TaNiGe in #62, (1 0 0) facet, film thickness 12.4 Å | HSE06 (remark: doubtful: it includes the strain energy of another functional's geometry) | surface energy γ 2.96 J/m^2
Ta4WMo5 in P4/mmm | HSE06 | electronic density of states near the Fermi level (within about 0.2 eV) 0.466 states/eV per atom
IrN2 in P21/c, (010) surface, 9.8 Å film | r²SCAN | surface energy γ 2.52 J/m^2
Ti₃S in #63 | WC (remark: doubtful: it includes the strain energy of another functional's geometry) | formation energy -0.96 eV per atom
DyCd in #221 | r²SCAN | calculated band-gap energy 0.00 eV
BaIrP in #64, (0 0 1) facet, film thickness 3.8 Å | HSE06 (remark: doubtful: it includes the strain energy of another functional's geometry) | surface energy γ 1.16 J/m^2
MgZn₅O₆ in #12, (1 0 0) facet, film thickness 19.1 Å | EV93 | ionization potential (IP) 4.33 eV
Sr₂PtZn in #11, (1 0 0) facet, film thickness 11.5 Å | HSE06 (remark: doubtful) | electronic density of states near the Fermi level (within about 0.2 eV) 0.379 states/eV per atom
Cr₂TaNbC₄ in #166, substitutional W on the Nb site, 1 out of 4 | HSE06 (remark: doubtful: the cells may differ in a second way, such as a distortion that only some of them made, so their differences needn't come from the stated change) | net spin magnetisation per cell 20.83 μB
Ag₂CdP₂S₆, neutral P antisite on the S site in a sheet, simulation box of 33 atoms | r2SCAN+D4 | net spin magnetisation per cell 1 μB | largest local magnetic moment (spin contribution) 0.333 μB
MgZn₂S₂Te in #44 | TASK | calculated band-gap energy 2.65 eV
scheelite-type SrWO₄, (1 0 1) facet, film thickness 9.8 Å | HSE06 | electron affinity (EA) 0.85 eV
WPt₉In₂ in #123, neutral Pt antisite on the In site, simulation box of 24 atoms | r²SCAN | average outward relaxation of the first-neighbor shell around the defect -0.013 Å | max. displacement of host atoms 0.057 Å
Mg₃RhPt₂In₃ in #189, (10-10) facet, film thickness 13.3 Å | HSE12 | electronic density of states near the Fermi level (within about 0.2 eV) 0.354 states/eV per atom
Ti₂InN in #160, (11-20) facet, film thickness 9.1 Å | HISS (remark: doubtful: it includes the strain energy of another functional's geometry) | surface energy γ 1.83 J/m^2
ZrNi5Zn7 in C2, neutral Zn-on-Ni antisite (11-fold site), 26-atom cell, from the pure elements | r²SCAN | formation enthalpy 0.23 eV
Cr₅Ir in #123, substitutional Fe on the Ir site, 1 out of 4 | r2SCAN+rVV10 (remark: doubtful) | electronic density of states near the Fermi level (within about 0.4 eV) 0.570 states/eV per atom | DOS spin polarization near EF 76.81 % | net spin magnetisation per cell 11.15 μB | largest local magnetic moment (spin contribution) 2.703 μB
FrCuO₂ in #63, (1 0 0) facet, film thickness 13.7 Å | r2SCAN+D4 | electron affinity (EA) 2.71 eV
Sr6RhSb2 in P-62m | PET-OMAD-S (machine-learned potential) | bulk elastic modulus 32 GPa
scheelite-type YVO₄, substitutional Pt on the vanadium site, 1 out of 4 | r²SCAN | c-axis length 11.03 Å | mean dopant-site bond length (CN = 4) 1.936 Å | relative change in volume per atom 0.533 %
Ba₂YS₃, (10-10)-oriented slab, ca. 14 Å thick, in the ordered crystal's own setting, outermost Ba sites occupied by Pb | HSE12s+SOC | electronic density of states near the Fermi level (within about 0.2 eV) 0.330 states/eV per atom
Lu₂Si₂O₇ in #14, (0 1 0) facet, film thickness 5.3 Å | r2SCAN+rVV10 | calculated band-gap energy 4.03 eV; vs measured: bulk Lu2Si2O7 (C2/m): optical gap 7.15 eV (10 K, exciton peak in synchrotron VUV luminescence excitation)
PdAu₂ in #166, (11-20) facet, film thickness 4.3 Å | HSE06 (remark: doubtful) | electronic density of states near the Fermi level (within about 0.2 eV) 0.424 states/eV per atom
Ca₃ZnN in #221 | rVV10 | electronic density of states near the Fermi level (within about 0.4 eV) 0.668 states/eV per atom